Computed values

crystal & space group & case & theory & remark & result & lab value \\
\hline
PbTaO$_{3}$ & No. 221 & - & LDA & - & density of states within about 0.2 eV of the Fermi energy 0.416 states/eV per atom & - \\
YAgTe2 & P-421m & +2% uniaxial strain along [110] & PBE0@PBE & - & calculated bandgap 2.3 eV & - \\
selenium & No. 152 & (0001)-plane biaxial strain: -1.2% & PBE+D3(BJ)+SOC & - & calculated minimum direct band gap 0.236 eV & unstrained Se (P3221): smallest direct gap = 1.95 eV (at an unstated temperature) \\
B1 indium(III) nitride & - & - & GGA-PBEsol & - & a-axis lattice constant 4.641 Å; crystallographic density D$_{x}$ 8.560 g/cm³; ⟨d$_{NN}$⟩ 2.320 Å; d$_{min}$(N–first shell) 2.320 Å; largest N–ligand distance in the first coordination shell 2.320 Å & InN (wurtzite, P63mc): density = 6810 kg/m³ (300 K) \\
omeiite (OsAs$_{2}$) & No. 58 & (010)-plane biaxial strain: +1.5% & GGA-PBEsol & - & frequency of the lowest Γ-point optical mode (negative values denote imaginary frequencies) 128.1 1/cm & - \\
VWN$_{2}$ & No. 187 & - & r²SCAN & - & a-axis lattice constant 2.804 Å; unit-cell edge length c 16.63 Å; crystallographic density D$_{x}$ 11.56 g/cm³; ⟨d$_{NN}$⟩ 2.117 Å & - \\
ZrHfO$_{4}$ & No. 115 & (001)-plane biaxial strain: +2% & optB88-vdW & - & volume 12 Å^3/atom & - \\
WMo$_{3}$S$_{8}$ & No. 44 & (010)-plane biaxial strain: +0.5% & PET-OMat-S+D3(BJ) (machine-learned potential) & - & volume 18 Å^3/atom & - \\
HfSi$_{5}$C$_{4}$Ge$_{2}$ & No. 25 & (100)-plane biaxial strain: +1.6% & GGA-PBE & - & a-axis lattice constant 3.348 Å; unit-cell parameter b 3.447 Å; unit-cell edge length c 15.35 Å; crystallographic density D$_{x}$ 4.801 g/cm³; ⟨d$_{NN}$⟩ 2.073 Å; d$_{min}$(Ge–first shell) 2.322 Å & - \\
GaAlN2 & P3m1 & +2% biaxial strain in the (11-20) plane & HSE06@PBE & - & calculated bandgap 3.8 eV & - \\
Ni$_{6}$B$_{2}$Sn$_{5}$ & No. 189 & - & GGA-PBE & - & ΔH$_{f}$ -0.2 eV/atom & - \\
Ge$_{3}$SiO$_{8}$ & No. 3 & [100] axis strained by +4.5%, remaining dimensions unchanged & GGA-PBE & without LO-TO splitting & highest Γ-point phonon frequency 734 1/cm & - \\
Na$_{2}$TaNbO$_{6}$ & No. 83 & - & HSE06@PBE & - & calculated bandgap 3.8 eV & - \\
Ge$_{7}$C & No. 38 & - & MACE-MPA-0 (machine-learned potential) & - & frequency of the lowest Γ-point optical mode (negative values denote imaginary frequencies) 65.53 1/cm & - \\
L10 iron palladium & No. 123 & - & GGA-PBEsol & - & density of states within about 0.2 eV of the Fermi energy 0.632 states/eV per atom; spin polarization P close to the Fermi level -57.60 %; largest on-site spin moment 2.869 μ_B & ordered moment = 3.01 μB (for Fe, extrapolated from room temperature to 0 K, by neutron diffraction) \\
TiVO$_{4}$ & No. 14 & - & r²SCAN & - & density of states within about 0.4 eV of the Fermi energy 0.222 states/eV per atom; spin polarization P close to the Fermi level 99.79 %; largest on-site spin moment 1.000 μ_B & - \\
MgCdSTe & No. 156 & (0001)-plane biaxial strain: +1% & GGA-PBE & without LO-TO splitting & highest Γ-point phonon frequency 331 1/cm & - \\
AgTlTe & No. 62 & - & GGA-PBEsol & - & calculated bandgap 0.5 eV & - \\
NbTeSe & - & ultrathin sheet & GGA-PBEsol & without LO-TO splitting & highest Γ-point phonon frequency 282 1/cm & - \\
Sn$_{2}$GeSi$_{3}$N$_{8}$ & No. 6 & (001)-plane biaxial strain: -2% & PBE+D3 & - & calculated bandgap 2.0 eV & - \\
AlGaAs$_{2}$ & No. 156 & cell parameters taken from AlGaP$_{2}$ & RPBE & - & calculated bandgap 1.2 eV & - \\
Na$_{2}$PO$_{8}$Cl & No. 143 & - & r²SCAN & - & calculated bandgap 0.0 eV & - \\
Co$_{5}$O$_{8}$ & No. 216 & - & GGA-PBEsol & - & largest on-site spin moment 2.494 μ_B & - \\
rock-salt yttrium arsenide & No. 225 & under an applied pressure of 4.5 GPa & GGA-PBE & without LO-TO splitting & highest Γ-point phonon frequency 198 1/cm & - \\